Q: What does DFT (PBE) give for orthorhombic Sc2GaN3 [No. 71] (at 5 GPa)?
A: The softest optical mode frequency at q = 0 (negative if unstable) is 111.0 cm-1, the mean clamped-ion dielectric constant is 9.741 and the direction-averaged n(0) is 3.121.

As measured, unstrained LaAlO3 (R-3c) has a band gap of 5.6 eV (single crystal, optical measurement).
Q: What does HSE06@PBE give for rhombohedral LaAlO3 [R-3c] (+1.6% uniaxial strain along [1-100])?
A: The computed electronic band gap is 5.34 eV.